DFT results

With GFN1-xTB (tight binding), we obtain for Bi3SbSe2Te4 in R3m a volume of 29 Å³ per atom.
Calculations on V2Co3Ni in Cmmm (at 10 GPa) with PET-OMat-S (machine-learned potential) (remark: without LO-TO splitting) yield a top optical phonon of 328 cm⁻¹.
Calculations on TiNb2Al2 in P4/mbm, No. 127 with MACE-MPA-0 (machine-learned potential) yield an elastic constant C44 of 117.8 GPa, a Poisson's ratio (Hill average) of 0.304, a longitudinal speed of sound in a polycrystal of 7.249 km/s, a transverse speed of sound in a polycrystal of 3.848 km/s and an elastic Debye temperature of 497.0 K.
Calculations on Ag3SO4F in P-43m with TM yield an energy of formation of -0.9 eV per atom.
With PBEsol+D3, we obtain for K2AgSbO4 in I-4, No. 82 a volume of 18 Å³ per atom.
With PET-OMAD-S (machine-learned potential), we obtain for CaSn2S3 in I4/mmm a shear modulus (Hill average) of 25.16 GPa, a Young's modulus (Hill average) of 66.00 GPa, an elastic constant C11 of 96.98 GPa, an elastic constant C12 of 61.44 GPa, an elastic constant C13 of 17.16 GPa and an elastic constant C33 of 140.0 GPa.
Calculations on SrNiF6 in R-3m (-4.5% biaxial strain in the (11-20) plane, other dimensions held) with PBE0 yield a theoretical band gap of 4.5 eV.
With HSE06 hybrid DFT, we obtain for trigonal BaSi2 (-2.4% [0001] uniaxial strain) (remark: without LO-TO splitting) a top optical phonon of 409 cm⁻¹. Experiment gives BaSi2 (orthorhombic, Pnma) a highest zone-centre phonon of 486 cm⁻¹ (film, Raman microscopy).
Calculations on YZn5Sb in P4/mmm, No. 123 with SevenNet-0 (machine-learned potential) (remark: without LO-TO splitting) yield a top optical phonon of 178 cm⁻¹.
Calculations on alpha-YC2 (-2% [110] uniaxial strain) with r2SCAN meta-GGA yield a volume of 14 Å³ per atom. In the lab, unstrained YC2 (I4/mmm) shows a volume of 13.95 Å³/atom (diffraction).
With r2SCAN meta-GGA, we obtain for FeCd3Se4 in P-42m an energy of formation of -0.6 eV per atom.
With r2SCAN meta-GGA, we obtain for InAl3Sb4 in P3m1 (+2% biaxial strain in the (11-20) plane) an energy relative to the unstrained cell of 8.263 meV/atom and a mean in-plane stress, positive in tension of 2.109 GPa.